DFT results

compound	symmetry	system	method	result	expt.
Cu1 Ge1 Zr1	P6_3/mmc	-	AM05	mean density of states in a window of roughly ±0.2 eV centred on E_F 0.403 states/eV per atom	-
orthorhombic AgAlO2	-	-	PBEsol	formation energy from the elements -1.88 eV per atom	-
Ga4Te3Se	P3m1	+0.75% shear strain between [0001] and [11-20]	MACE-MPA-0+D3(BJ) (machine-learned potential)	lowest zone-center optical phonon frequency (negative if imaginary) 22.96 cm^-1	-
ordered ZrWAl0.75Ga0.25	Amm2	-	PET-OMAD-S (machine-learned potential)	atomic volume 17.9 A^3/atom	-
Ga1 Ge1 Ru1	F-43m	-	r2SCAN	density 8.085 g/cc; average distance from each atom to its closest neighbor 2.532 Å; lattice parameter along the a axis 5.848 Å; mean distance d_avg of the 8 nearest atoms from the Ru site 2.532 Å	-
Pt1 S1 Se1	C2/m	(100) biaxial strain, ε = +1.2%	r²SCAN+D3(BJ)-ATM+SOC	atomic volume 21.8 A^3/atom	-
In2 Pd1 Rh1	P4/mmm	-	LDA	mean density of states in a window of roughly ±0.2 eV centred on E_F 0.458 states/eV per atom; mean Fermi speed 5.638 10⁵ m/s	-
rhombohedral LaFeO3	-	(0001) biaxial strain, ε = +1.2%	BEEF-vdW	atomic volume 12.3 A^3/atom	unstrained LaFeO3 (Pnma): volume 12.14 Å³/atom (275 K, diffraction)